Simulation summary

r2SCAN+rVV10 predicts that CuBe2GaTe4 [I-4] has an atomic volume of 24.5 A^3/atom.
r2SCAN predicts that Sr4Nb4O15 [No. 4] (non-spin-polarized) has an atomic volume of 13.7 A^3/atom.
r2SCAN gives SnCo [No. 194] an atomic volume of 17.3 A^3/atom.
r2SCAN gives Ni4Pt2P [P4/mmm] an atomic volume of 12.5 A^3/atom.
r2SCAN+U predicts that Cr2Ti2O7 [Pc] has an atomic volume of 10.2 A^3/atom.
r2SCAN gives VTa2C3 [No. 164] an atomic volume of 10.5 A^3/atom.
r2SCAN+rVV10 predicts that Mg7Zn2As2Te6 [P-4m2] has an atomic volume of 29.5 A^3/atom.
r2SCAN predicts that MoHfSi2N5 [No. 160] has an atomic volume of 10.7 A^3/atom.
r2SCAN predicts that GaMg2Sr2LiN4 [No. 11] has an atomic volume of 13.7 A^3/atom.
r2SCAN+rVV10 gives Pd2Ba3Te [No. 65] an atomic volume of 36.3 A^3/atom.
r2SCAN gives Ru3PtZn2O12 [No. 65] an atomic volume of 10.7 A^3/atom.
r2SCAN gives CuNi2Se6 [Pnnm] an atomic volume of 18.9 A^3/atom.
r2SCAN gives PtNi [No. 6] an atomic volume of 13.3 A^3/atom.
r2SCAN predicts that MgSrSiO4 [No. 62] has an atomic volume of 13.2 A^3/atom.
r2SCAN+U gives MoCu2O6 [No. 136] (non-spin-polarized) an atomic volume of 10.3 A^3/atom.
r2SCAN gives AlB11C3N10 [No. 39] an atomic volume of 11.1 A^3/atom.
r2SCAN+rVV10 predicts that Li6NaRbSi8O20 [No. 1] has an atomic volume of 13.0 A^3/atom.
r2SCAN predicts that Cu2Se [No. 2] has an atomic volume of 16.6 A^3/atom. Measurements on Cu2Se (F-43m) find a volume of 16.60 Å³/atom (diffraction).
r2SCAN gives CrCo2Ge Heusler alloy an atomic volume of 11.5 A^3/atom.
r2SCAN+D4 gives Ag14Li3IBr18 [No. 157] an atomic volume of 28.4 A^3/atom.
HSE06 gives Ca3BaN2F2 [No. 13] an atomic volume of 17.3 A^3/atom.
r2SCAN predicts that La2Pt4Ge3P [Pm] has an atomic volume of 19.1 A^3/atom.
r2SCAN gives AuBaH [No. 129] an atomic volume of 24.4 A^3/atom.
r2SCAN predicts that Pt5NiCo3 [No. 5] has an atomic volume of 13.6 A^3/atom.
r2SCAN gives NbFeAs [F-43m] an atomic volume of 15.1 A^3/atom.
r2SCAN gives Hf5TiN5 [C2/m] an atomic volume of 12.2 A^3/atom.
r2SCAN predicts that Co8Li8C32O31Se [No. 160] has an atomic volume of 17.3 A^3/atom.
r2SCAN predicts that TaHfB4 [No. 191] has an atomic volume of 9.5 A^3/atom.
r2SCAN predicts that Cu6Y2Ba4O13 [No. 47] has an atomic volume of 13.9 A^3/atom. In experiments on Cu6Y2Ba4O13 (Pmmm), the volume is 13.92 Å³/atom (diffraction).
r2SCAN gives Ag13Pt12Ir [No. 148] an atomic volume of 16.0 A^3/atom.
r2SCAN predicts that TiAl3 [I4/mmm] has an atomic volume of 15.6 A^3/atom.
r2SCAN predicts that KLa2Sb3O11 [Pn-3] has an atomic volume of 13.3 A^3/atom.